DFT results

PBEsol run on PbGe7SeTe7 (Cm), -1.5% uniaxial strain along [100] finished: cell volume per atom = 26.5 Å3/atom
PBEsol run on CoFePd2 (P3m1) finished: cell volume per atom = 13.0 Å3/atom
PBEsol run on α-Sr2CrO4 (I4/mmm), spins up-up-down finished: cell volume per atom = 12.6 Å3/atom [expt.: Sr2CrO4 (Pna21): volume 14.80 Å³/atom (diffraction)]
HSE06 run on CoYZn4 (F-43m), at a pressure of 2.5 GPa finished: cell volume per atom = 15.1 Å3/atom
HSE06 run on TaMo2N3 (R32) finished: cell volume per atom = 10.1 Å3/atom
r2SCAN+D3(BJ) run on HfSnSe4 (P-3m1), +1% biaxial strain in the (0001) plane finished: cell volume per atom = 26.1 Å3/atom
LDA run on GaPdPtZn (P4mm) finished: cell volume per atom = 13.7 Å3/atom
PBEsol run on Ni2PdSi2 (I4/mmm), at a pressure of 4 GPa finished: cell volume per atom = 12.5 Å3/atom
SevenNet-l3i5 (machine-learned potential) run on CrF6Li2Na (R-3) finished: cell volume per atom = 11.7 Å3/atom
SevenNet-l3i5 (machine-learned potential) run on Cd2Hg2MgTe5 (C2/m), at a pressure of 4 GPa finished: cell volume per atom = 26.8 Å3/atom
PET-OMat-S (machine-learned potential) run on AgAlMgSe3 (Cm), -1% [010] uniaxial strain finished: cell volume per atom = 25.8 Å3/atom
SevenNet-0 (machine-learned potential) run on Au3Zr (Pmmn) finished: cell volume per atom = 18.8 Å3/atom
PET-OMat-S+D3(BJ) (machine-learned potential) run on wurtzite MgTe, -1.5% [11-20] uniaxial strain finished: cell volume per atom = 32.9 Å3/atom [expt.: unstrained MgTe (P63mc): volume 33.00 Å³/atom (diffraction)]
MACE-MPA-0 (machine-learned potential) run on Bi3FeLa2Rh4 (P-4m2) (remark: not the ground state) finished: cell volume per atom = 22.4 Å3/atom
PBEsol run on Ti2Co3Al3 (P4mm) finished: cell volume per atom = 13.0 Å3/atom
MACE-MPA-0 (machine-learned potential) run on Cu3Zr5 (P4/mmm) finished: cell volume per atom = 19.1 Å3/atom
PET-OMAD-S (machine-learned potential) run on Pt3Cu2 (R-3m) finished: cell volume per atom = 13.8 Å3/atom
PET-OMat-S+D3(BJ) (machine-learned potential) run on Mo4S6SeTe (P1) finished: cell volume per atom = 18.6 Å3/atom
PBEsol run on YBa2Ag3O6 (P4/mmm), at 16 GPa finished: cell volume per atom = 14.5 Å3/atom
PBEsol run on ZnGa2SnO6 (R3) finished: cell volume per atom = 10.5 Å3/atom
MACE-MPA-0 (machine-learned potential) run on In7Pd3 (Im-3m), +2.4% [001] uniaxial strain finished: cell volume per atom = 22.4 Å3/atom
optPBE-vdW run on AgIn3As2Te2 (P-4m2) finished: cell volume per atom = 32.7 Å3/atom
r2SCAN run on Al3Nb4 (P6/mmm) finished: cell volume per atom = 16.7 Å3/atom
PET-MAD-S 1.6 (machine-learned potential) run on F6GaLiRb2 (Fm-3m) finished: cell volume per atom = 13.6 Å3/atom [expt.: F6GaLiRb2 (R-3m): volume 14.17 Å³/atom (diffraction)]
PBEsol run on Gd2BiO2 (I4/mmm), +2% biaxial strain in the (001) plane finished: cell volume per atom = 20.7 Å3/atom
r2SCAN run on CdTe8Zn7 (P3m1) finished: cell volume per atom = 29.4 Å3/atom
PBEsol run on C4NbScZr2 (P2/m) finished: cell volume per atom = 12.1 Å3/atom
r2SCAN run on Ta4VWMn2 (P4/mmm) finished: cell volume per atom = 15.3 Å3/atom
WC run on Al2InO6Sc (Cm) finished: cell volume per atom = 10.7 Å3/atom
PBEsol run on Mg2Ag3Cd3 (P-6m2), -1.6% uniaxial strain along [1-100] finished: cell volume per atom = 18.3 Å3/atom
PET-OMAD-S (machine-learned potential) run on monteponite (CdO) finished: cell volume per atom = 13.0 Å3/atom [expt.: volume 12.94 Å³/atom (diffraction)]
WC run on Al3NbRu2 (P4/mmm) finished: cell volume per atom = 14.4 Å3/atom